| Crystal | Space group | Case | Functional | Remark | Result | measured |
|---|---|---|---|---|---|---|
| BaPbCrNbO6 | F-43m | - | r2SCAN | doubtful: it includes the strain energy of another functional's geometry | E_form -2.63 eV per atom | - |
| Mg2SiO4 | P-3m1 | - | SevenNet-0+D3(BJ) (machine-learned potential) | - | volume 10.5 Å³/atom | Mg2SiO4 (Pnma): volume = 10.34 Å³/atom (diffraction) |
| CoNi3Ge2Si2 | Pm | +0.5% biaxial strain in the (001) plane | AM05 | - | mean density of states in a window of roughly ±0.2 eV centred on EF 0.292 states/eV per atom; total energy per atom referenced to zero strain 0.588 meV per atom; average in-plane stress (tensile positive) 1.501 GPa | - |
| CoNi4Cu5 | P-6m2 | +3% biaxial strain in the (0001) plane | EAM (force field) | - | volume 12.0 Å³/atom | - |
| BaCaV2O6 | P-6m2 | - | PBE | - | total magnetic moment per atom 0.05 μB per atom | - |
| CdTa2O6 | P4_2/mnm | - | SevenNet-l3i5 (machine-learned potential) | - | elastic tensor component C44 53.07 GPa; isotropic Poisson ratio (VRH) 0.332; polycrystalline longitudinal elastic wave velocity vl 5.813 km s⁻¹; S-wave velocity of the polycrystalline material 2.915 km s⁻¹; θD from elastic constants 416.0 K | - |
| GePbO2 | P4mm | at 3 GPa | SevenNet-0 (machine-learned potential) | - | volume 16.5 Å³/atom | - |
| Au3In2 | P-3m1 | - | PBE+D3(BJ) | - | mean density of states in a window of roughly ±0.2 eV centred on EF 0.266 states/eV per atom | - |
| L21 ZnCo2Ge | - | on the lattice of FeCo2Ge | SCAN | - | mean density of states in a window of roughly ±0.2 eV centred on EF 0.471 states/eV per atom; mean magnitude of the group velocity on the Fermi surface 5.447 10⁵ m/s; largest atomic spin magnetic moment 0.606 Bohr magnetons | - |
| Na4MnF7 | I-4m2 | - | PBE+U | - | unit cell dimension a 7.258 Å; lattice constant c 7.043 Å | - |
| NbMo | R-3m | - | RPBE | - | volume 17.6 Å³/atom | - |
| MoSi2-type Au2Al | I4/mmm | at 12 GPa | PBEsol | - | volume 15.1 Å³/atom | - |
| LuOBiS2 | P4/nmm | - | PBE+D3(BJ) | - | directional harmonic mean hole mass ⟨1/mh*⟩⁻¹ 0.198 m₀; arithmetic mean of the Voigt and Reuss shear moduli 30.39 GPa; E_Hill 80.07 GPa; elastic tensor component C11 155.3 GPa; elastic tensor component C12 64.31 GPa; elastic tensor component C13 37.56 GPa | - |
| MoPt2-type VPt2 | - | +2.4% biaxial strain in the (100) plane, other dimensions held | r2SCAN | - | mean density of states in a window of roughly ±0.2 eV centred on EF 0.670 states/eV per atom; mean magnitude of the group velocity on the Fermi surface 4.890 10⁵ m/s; total energy per atom referenced to zero strain 30.34 meV per atom; average in-plane stress (tensile positive) 13.34 GPa | - |
| CrNbO4 | Cmmm | spins alternating (110) planes | HSE06 | - | total magnetic moment per atom 0.00 μB per atom | - |
| HfZrNb4 | F-43m | on the lattice of HfZrW4 | PBE | - | theoretical E_gap 0.00 eV | - |
| Si7Ge3Sn4 | R3m | at 1.5 GPa | PBEsol | doubtful | mean density of states in a window of roughly ±0.4 eV centred on EF 0.136 states/eV per atom | - |
| Na2CuClBr2 | P3m1 | - | LDA | - | theoretical direct gap Eg,dir 1.411 eV | - |
| ordered Hf0.25Ti0.75Si | P2_1/m | - | WC | - | mean density of states in a window of roughly ±0.4 eV centred on EF 0.380 states/eV per atom | - |
| Fe2WMoO8 | P2 | - | PET-OMat-S (machine-learned potential) | - | arithmetic mean of the Voigt and Reuss shear moduli 46.01 GPa; E_Hill 123.5 GPa; isotropic Poisson ratio (VRH) 0.342; polycrystalline longitudinal elastic wave velocity vl 5.586 km s⁻¹; S-wave velocity of the polycrystalline material 2.736 km s⁻¹; θD from elastic constants 403.1 K | - |
| ordered W0.5Mo0.5Se2 | P-6m2 | - | LDA | - | E_form -0.67 eV per atom | - |
| TaMoCo6 | P4/mmm | - | PBE | - | volume 11.7 Å³/atom | - |
| ordered Hf0.5Ti0.5O2 | I4_1/a | - | PBEsol+U | - | relative total energy (P-4m2 phase taken as zero) -94.56 meV per atom | - |
| LaLuO3 | P3m1 | - | PBE | - | mass per unit volume 8.168 g/cc; unit cell dimension a 3.764 Å; lattice constant c 5.996 Å | - |
| FeCu3Co4Mn4Ni4 | I4mm | at 5 GPa | PET-OMat-S (machine-learned potential) | - | volume 11.3 Å³/atom | - |
| Hf4CrCN4 | R3m | - | PBEsol | - | mean density of states in a window of roughly ±0.2 eV centred on EF 0.253 states/eV per atom; electron spin polarization in an energy window around EF -12.68 %; largest atomic spin magnetic moment 2.061 Bohr magnetons | - |
| CoNi2Si6 | P-3m1 | - | PBE | - | volume 13.1 Å³/atom | - |
| BaCoSO | Cmcm | +2% biaxial strain in the (100) plane, other dimensions held | PBE | doubtful | total energy per atom referenced to zero strain 6.758 meV per atom | - |
| Hf2VC3 | I4/mmm | - | PBEsol | - | mass per unit volume 10.99 g/cc; avg. NN distance rNN 2.149 Å; unit cell dimension a 3.176 Å; lattice constant c 13.30 Å; average of the 6 shortest interatomic distances from the V site 2.204 Å | - |
| NbNBr | P3m1 | - | r2SCAN | - | theoretical E_gap 0.00 eV | - |
| tetragonal WSi2 | - | - | SCAN | - | theoretical E_gap 0.00 eV | WSi2 (hexagonal, P6222): band gap = 0.4 eV (film, resistivity vs temperature) |
| CaRuO2Se | P4/mmm | at 15 GPa | PBE | - | mean density of states in a window of roughly ±0.2 eV centred on EF 0.511 states/eV per atom; electron spin polarization in an energy window around EF 11.72 % | - |